DFT results

Task: estimate the HLE17 result for tetragonal ZnCdSeTe in P4/nmm.
Answer: density of states within about 0.2 eV of the Fermi level 0.247 states/eV per atom

Task: estimate the rev-vdW-DF2 result for tetragonal CoPb2O2Cl2 in I4/mmm.
Answer: net moment 0.3 μB per atom

Q: What does r2SCAN+rVV10 give for WZrSe3Te in P-3m1?
A: The density is 7.257 g/cm³, the mean distance to the nearest neighbour is 2.655 Å, the lattice constant a is 3.560 Å, the lattice constant c is 26.67 Å and the mean distance from the Zr site to its 6 nearest neighbours is 2.676 Å.

Task: estimate the DFT-PBEsol result for tetragonal V2Hf3C3N2 in I4/mmm (in the Hf3Nb2C3N2 lattice).
Answer: elastic constant C33 353.0 GPa, elastic constant C44 137.4 GPa, Poisson's ratio (Hill average) 0.195, longitudinal speed of sound in a polycrystal 6.257 km/s, transverse speed of sound in a polycrystal 3.850 km/s and elastic Debye temperature 561.3 K

Q: What does DFT-r2SCAN give for Sc5SnS4 in I4/m (on the lattice of Sc5SnSe4)?
A: The density of states within about 0.2 eV of the Fermi level is 0.528 states/eV per atom.

Task: estimate the DFT (LDA) result for trigonal SnVS2Se2 in P-3m1 (remark: doubtful: it includes the strain energy of another functional's geometry).
Answer: energy of formation -0.6 eV per atom

Task: estimate the rVV10 result for COS in R3m (at 2 GPa).
Answer: volume 17 Å³ per atom

Task: estimate the TM result for monoclinic Hf5BiN4 in C2/m (remark: doubtful: it includes the strain energy of another functional's geometry).
Answer: energy of formation -1.2 eV per atom

Q: What does rVV10 give for monoclinic C3H5N3O4 in Cc (at a pressure of 3 GPa)?
A: The lowest optical phonon at the zone centre (negative if imaginary) is 67.23 cm⁻¹.

Task: estimate the DFT (LDA) result for MnFe2Ni in P4/mmm (+1.6% biaxial strain in the (001) plane) (remark: doubtful).
Answer: net moment 0.7 μB per atom

Task: estimate the DFT (LDA) result for rhombohedral GeC in R3m (in the SiC lattice).
Answer: calculated band gap 2.2 eV

Q: What does DFT-r2SCAN give for trigonal Zn2Pb4Se5Te in P3m1?
A: The energy of formation is -0.5 eV per atom.

Task: estimate the B1WC result for orthorhombic SnHgLi2S2Se2 in Fmm2.
Answer: calculated smallest direct gap 1.957 eV

Q: What does HSE06+D3 give for orthorhombic CTe2 in Pbcn (+0.8% (001) biaxial strain)?
A: The calculated smallest direct gap is 1.659 eV, the hole mass (harmonic mean over directions) is 0.513 m_e, the energy relative to the unstrained cell is 0.094 meV/atom and the mean in-plane stress, positive in tension is 0.058 GPa.

Q: What does DFT-PBEsol give for cubic Ti3Sb ((001) in-plane biaxial strain of -2.4%, no out-of-plane cell relaxation)?
A: The density of states within about 0.2 eV of the Fermi level is 1.575 states/eV per atom and the mean in-plane stress, positive in tension is -8.522 GPa.

Q: What does vdW-DF2 give for tetragonal Au2Nb3 in I4/mmm (+3% [001] uniaxial strain)?
A: The density of states within about 0.2 eV of the Fermi level is 0.755 states/eV per atom.

Task: estimate the DFT-r2SCAN result for monoclinic Cd3Ag2Y2 in C2/m (in the Y2Ag2Al3 lattice).
Answer: density of states within about 0.2 eV of the Fermi level 0.652 states/eV per atom

Task: estimate the SOGGA11 result for Nb7Pt in I4/mmm.
Answer: density of states within about 0.2 eV of the Fermi level 0.826 states/eV per atom

As measured, CuLaO3 (P4/mmm) has a volume of 11.59 Å³/atom (diffraction).
Q: What does DFT-PBEsol give for orthorhombic CuLaO3 in Ama2?
A: The volume is 14 Å³ per atom.

Q: What does SG4 give for trigonal Ga2In3BP6 in P3m1?
A: The energy of formation is -0.1 eV per atom.

When unstrained SiO2 (C2/c) is measured, the volume is 11.39 Å³/atom (diffraction).
Q: What does PET-MAD-S 1.6 (machine-learned potential) give for coesite (SiO2) in C2/c (-0.8% (010) biaxial strain)?
A: The volume is 11 Å³ per atom.

Q: What does vdW-DF-C09 give for cubic MnMg6O8 in Fm-3m (uniaxial strain ∥ [001]: +1%, transverse dimensions constant)?
A: The largest spin moment on one atom is 2.737 μB.

Task: estimate the HSE06+D3(BJ) result for monoclinic HgN6 in P2_1/c.
Answer: calculated smallest direct gap 3.710 eV

Task: estimate the SCAN+rVV10 result for tetragonal Cu4SrGe3 in P4/mmm (in the SrAg4Ge3 lattice).
Answer: density of states within about 0.2 eV of the Fermi level 0.448 states/eV per atom

Task: estimate the DFT-HSE06 result for Sc3O4Br in P4/mmm (on the lattice of Lu3O4Br).
Answer: calculated smallest direct gap 3.567 eV, elastic constant C11 173.3 GPa, elastic constant C12 61.41 GPa, elastic constant C13 -4.96 GPa, elastic constant C33 64.92 GPa and elastic constant C44 -83.17 GPa

Q: What does DFT-PBEsol give for orthorhombic CoRu3NbTa3 in Amm2 (+1.5% shear, axes [100] and [001])?
A: The energy relative to the unstrained cell is 0.657 meV/atom and the shear stress is 0.886 GPa.

Task: estimate the DFT-r2SCAN result for trigonal AgScSe2 in P3m1.
Answer: volume 24 Å³ per atom

Q: What does DFT-r2SCAN give for trigonal Cu6MnTiSc4 in P-3m1?
A: The density is 5.800 g/cm³, the mean distance to the nearest neighbour is 2.657 Å, the lattice constant a is 5.154 Å, the lattice constant c is 8.261 Å and the mean distance from the Cu site to its 12 nearest neighbours is 2.784 Å.

Task: estimate the PBEsol+SOC result for monoclinic Fe2Nb2Sc2SiGe3 in Cm.
Answer: density of states within about 0.2 eV of the Fermi level 0.709 states/eV per atom

Q: What does evGW@r2SCAN give for rhombohedral KNCO in R3m?
A: The calculated smallest direct gap is 8.931 eV.

Task: estimate the DFT-PBEsol result for trigonal Al3B5P5As3 in P3m1.
Answer: calculated band gap 0.0 eV

Task: estimate the DFT-PBEsol result for trigonal Al2Cr3NbC2 in P3m1 (-2% (0001) biaxial strain).
Answer: volume 11 Å³ per atom